First-principles data

hcp titanium, +1.5% uniaxial strain along [0001]; DFT (PBEsol); volume: 16.8 Å³ per atom [lab value: unstrained Ti (P63/mmc): volume = 17.66 Å³/atom (diffraction)]
matlockite-type SrFBr in P4/nmm, -1% uniaxial strain along [110]; r2SCAN meta-GGA; calculated band gap: 5.86 eV
CdZnS2 in P3m1; DFT (PBE); bulk modulus: 59 GPa
ZrTiN2 in R-3m, on the lattice of ZrMoN2; r2SCAN meta-GGA; density of states within about 0.2 eV of the Fermi level: 0.403 states/eV per atom; mean Fermi velocity: 6.476 10⁵ m/s